First-principles data

We ran HSE06@PBE on GaAl5Sb6 (Pm) and found that its calculated bandgap is 1.48 eV.
We ran SCAN on RuPt (P-6m2) (at 4 GPa) and found that its calculated bandgap is 0.00 eV.
We ran PBEsol on GaInAsSb (Pmm2) (-1% axial strain in the [010] direction) and found that its calculated bandgap is 0.00 eV.
We ran PBE on RbAu (Pm-3m) ((001)-plane biaxial strain: -4.5%) (remark: doubtful: so small a gap may close between the k-points) and found that its calculated bandgap is 0.02 eV.
When CsCl-type CsI (Pm-3m) (-1.2% biaxial strain in the (110) plane) is calculated with GW (G0W0@LDA), the calculated bandgap is 5.49 eV. Measurements on unstrained CsI (B2 (CsCl-type), Pm-3m) find a band gap of 6.3 eV.
We ran PBE0+D3(BJ)-ATM on Sc5YN6 (C2/m) and found that its calculated bandgap is 1.50 eV.
When a sheet of BiSbS3 is calculated with GLLB-SC, the calculated bandgap is 1.69 eV.
When LaLuY2O6 (Pm) is calculated with LDA, the calculated bandgap is 3.84 eV.
When antifluorite K2ReBr6 ((001)-plane biaxial strain: -1.2%) is calculated with PBEsol (remark: not the ground state), the calculated bandgap is 0.60 eV.
We ran HSE06@PBE on ordered Cd0.5Zn0.5Te (P3m1) (-2% axial strain in the [11-20] direction) and found that its calculated bandgap is 1.29 eV.
We ran PBE on Ba3SnTi2O9 (P4/mmm) (at 4 GPa) and found that its calculated bandgap is 1.83 eV.
When PbSiGe2 (P-4m2) (on the lattice of SnSiGe2) is calculated with HSE06, the calculated bandgap is 0.00 eV.
We ran RPBE on t-ZrO2 and found that its calculated bandgap is 4.12 eV. As measured, it has a band gap of 5.8 eV (tetragonal).
When ordered Zr0.5Ti0.5O2 (Cm) ((001)-plane biaxial strain: +3%) is calculated with revTPSS, the calculated bandgap is 2.27 eV. When unstrained Zr0.5Ti0.5O2 (alloy, Pbcn) is measured, the band gap is 3.65 eV (diffuse reflectance at room temperature).
When ordered Cs0.5Rb0.5I4 (Pc) ((001)-plane biaxial strain: -2%) is calculated with HSE06@PBE, the calculated bandgap is 2.64 eV.
We ran HSE06@PBE on Cs2SnI6 double perovskite ((110)-plane biaxial strain: -0.5%) and found that its calculated bandgap is 0.93 eV.
We ran HSE03 on 4H-ZnS ((0001)-plane biaxial strain: +1.6%) and found that its calculated bandgap is 3.14 eV. As measured, unstrained ZnS (4H, P63mc) has a band gap of 3.85 eV.
When CuCNTe (R3m) is calculated with B3LYP, the calculated bandgap is 2.70 eV.
We ran WC on stishovite (SiO2) (P42/mnm) (applied [100]–[001] shear of +3.6%) and found that its calculated bandgap is 5.59 eV. When unstrained SiO2 (P42/mnm) is measured, the optical gap is 8.75 eV (single crystal, 290 K, optical absorption threshold).
When Mg2SbI (P-6m2) (at 0.5 GPa) is calculated with WC, the calculated bandgap is 0.00 eV.
When Heusler AuAgZn2 is calculated with BLYP, the calculated bandgap is 0.00 eV.
We ran B3PW91 on zinc-blende ZnTe and found that its calculated bandgap is 2.54 eV. When it is measured, the band gap is 2.26 eV (bulk).
We ran PBE on ordered In0.75Al0.25N (Cm) and found that its calculated bandgap is 0.39 eV.
We ran WC on Te (Pm-3m) ((001)-plane biaxial strain: +2%, cell clamped out of plane) and found that its calculated bandgap is 0.00 eV. Measurements on unstrained Te (P3121) find a band gap of 0.34 eV (300 K).
When TiMoN (C2/c) is calculated with PBE, the calculated bandgap is 0.00 eV.
We ran HSE06@PBE on BaSrHf2O6 (Fm-3m) (remark: doubtful: the cell's symmetry or starting geometry may have kept it from a lower structure) and found that its calculated bandgap is 5.44 eV.
We ran GFN1-xTB (tight binding) on a sheet of MoW3Se8 and found that its calculated bandgap is 1.83 eV.
We ran HSEsol on β-Li3AsO4 and found that its calculated bandgap is 5.97 eV.
We ran HSE06 on Na2YAuCl6 (Fm-3m) (at 6 GPa) and found that its calculated bandgap is 2.85 eV.
When ZrHfMo2Si4 (Pmm2) is calculated with RPBE, the calculated bandgap is 0.00 eV.
We ran LDA on NiAs-type MoN (P63/mmc) (-2.25% biaxial strain in the (11-20) plane) and found that its calculated bandgap is 0.00 eV. In experiments on unstrained MoN (P63mc), the band gap is 0 eV (a metal, no gap).
When YIn4N5 (C2/m) (in the YSc4N5 lattice) is calculated with r2SCAN+D3(BJ), the calculated bandgap is 1.42 eV.